Computed values

With PBEsol, we obtain for AlGaO3 (R-3) (-3% biaxial strain in the (0001) plane) (remark: doubtful) an energy difference ΔE with respect to the unstrained lattice of 28.31 meV atom⁻¹.
Calculations on Sr2TiSnO6 (Fm-3m) with PBE0 (remark: doubtful: the k-points may have missed a band edge, or a crossing of bands) yield a calculated band gap of 5.46 eV.
Calculations on a 2D sheet of HfZrS2Se2 (-0.75% in-plane biaxial strain) with PBE0@PBE yield a CBM depth below vacuum of 4.51 eV.
Calculations on In2AlP3 (I-4m2) (on the lattice of In2AlAs3) with HSE03 yield a calculated band gap of 1.03 eV.
With rev-vdW-DF2, we obtain for monoclinic PbNiCl4 (C2/m, no. 12) a lowest zone-centre optic mode frequency (negative when imaginary) of 55.42 cm⁻¹.
With PBE+U, we obtain for orthorhombic NaAgNi2O3 (P212121, no. 19) a cell parameter a of 6.100 angstrom, a unit cell dimension b of 6.224 angstrom and a c-axis lattice parameter of 9.860 angstrom.
With PBEsol, we obtain for triclinic MgCdZnO3 (P1, no. 1) (P1 ordering, 69% unlike pairs) a CBM effective mass of 0.17 mₑ.
Calculations on AlVO3 (Pm-3m) with r2SCAN yield a magnetic moment of 0.40 μ_B/atom.
Calculations on GaB3P4 (P-43m) (P-43m order) with GFN1-xTB (tight binding) yield a volume of 14.6 A^3/atom.
With PBEsol, we obtain for tetragonal Sc2InAlN4 (I-4m2, no. 119) (biaxially strained by -0.8% in the (100) plane) a calculated band gap of 1.33 eV.
Calculations on cubic KAgSnF6 (F-43m, no. 216) with PBE (remark: without LO-TO splitting) yield a top zone-centre optical mode of 517 cm⁻¹.
Calculations on YOBiS2 (P4/nmm) with PBE+D3(BJ)-ATM yield a formation enthalpy of -1.85 eV/atom.
With PET-MAD-S 1.6 (machine-learned potential), we obtain for monoclinic GeSi5C5Sn (Pm, no. 6) (biaxially strained by +1% in the (001) plane) a volume of 12.7 A^3/atom.
With PBEsol, we obtain for hexagonal-diamond germanium a lowest zone-centre optic mode frequency (negative when imaginary) of 40.47 cm⁻¹.
With PBE, we obtain for a 2D sheet of BiGaSe2Te (remark: doubtful) a CBM depth below vacuum of 5.29 eV.
Calculations on orthorhombic Ti4TaNb2Al9 (Pmmm, no. 47) (biaxially strained by +3% in the (010) plane) with LDA yield a cell parameter a of 5.720 angstrom, a unit cell dimension b of 5.470 angstrom, a c-axis lattice parameter of 8.319 angstrom, a ρ of 5.111 g cm⁻³, an avg. NN distance rNN of 2.729 angstrom and a distance from titanium to the closest atom in its first coordination shell of 2.735 angstrom.
Calculations on YGaAlN3 (Cm) with PBEsol yield a hole effective mass (harmonic mean over directions) of 1.286 mₑ and an energy relative to the ordered Cc structure of 0.791 meV atom⁻¹.
Calculations on rhombohedral rubidium hexafluoroarsenate(V) (RbAsF6) (R-3, no. 148) with PBEsol (remark: without LO-TO splitting) yield a top zone-centre optical mode of 662 cm⁻¹.
With r2SCAN, we obtain for a sheet of GeSSe (remark: doubtful: the gap is so narrow that the bands may be crossed or inverted) a calculated band gap of 0.12 eV.
With PBEsol, we obtain for ReO3-type aluminium trifluoride a volume of 11.9 A^3/atom. Experimentally, AlF3 (R-3c) has a volume of 10.90 Å³/atom (diffraction).
With r2SCAN, we obtain for hexagonal zirconium(III) nitride (ZrN) (P63/mmc, no. 194) a lowest zone-centre optic mode frequency (negative when imaginary) of 174.7 cm⁻¹.
Calculations on B3 zinc monoxide with PET-MAD-S 1.6 (machine-learned potential) yield a bulk modulus of 147 GPa. Experiment gives ZnO (hexagonal, P63mc) a bulk modulus of 143 GPa (293 K, polycrystal average from single-crystal data).
With PBEsol, we obtain for trigonal Ag3In (P-3m1, no. 164) (biaxially strained by -2.4% in the (0001) plane) a lowest zone-centre optic mode frequency (negative when imaginary) of 45.08 cm⁻¹.
Calculations on monoclinic PbPdCo2O4 (P2/m, no. 10) (ε_[010] = +0.75%, uniaxial) with PBEsol yield a cell parameter a of 4.862 angstrom, a unit cell dimension b of 2.936 angstrom, a c-axis lattice parameter of 6.541 angstrom, a ρ of 9.082 g cm⁻³, an avg. NN distance rNN of 1.969 angstrom and a distance from oxygen to the closest atom in its first coordination shell of 1.846 angstrom.
Calculations on monoclinic LiFeBiNbO6 (Pm, no. 6) with WC yield a magnetic moment of 0.50 μ_B/atom.
Calculations on rhombohedral HfNbO4 (R-3m, no. 166) (biaxially strained by -3% in the (0001) plane) with LDA yield an electronic density of states near the Fermi level (within about 0.2 eV) of 0.744 states/eV per atom.
With LDA, we obtain for orthorhombic CaMnBiBr (Pmm2, no. 25) (remark: not the ground state; doubtful) an electronic density of states near the Fermi level (within about 0.2 eV) of 0.206 states/eV per atom and a spin polarization near EF of -50.28 %.
With PBE+U, we obtain for La4Mn3O12 (R-3) a magnetic moment of 0.47 μ_B/atom.
With Stillinger-Weber (force field), we obtain for trigonal Hg3S2Se (P3m1, no. 156) a volume of 26.1 A^3/atom.
With PBEsol, we obtain for a 2D sheet of MoReS4 (uniaxial strain εxx = -0.5%, x ∥ shortest lattice vector) a lowest zone-centre optic mode frequency (negative when imaginary) of 118.2 cm⁻¹.
With MACE-MPA-0 (machine-learned potential), we obtain for In4PAs2Sb (Pm) a formation enthalpy of -0.19 eV/atom.
With PBEsol, we obtain for orthorhombic HfTi2Si3 (Cmmm, no. 65) (under an applied pressure of 12 GPa) a maximum distance from Ti to its first-shell neighbors of 2.746 angstrom and a dilatation ΔV/V of -7.431 %.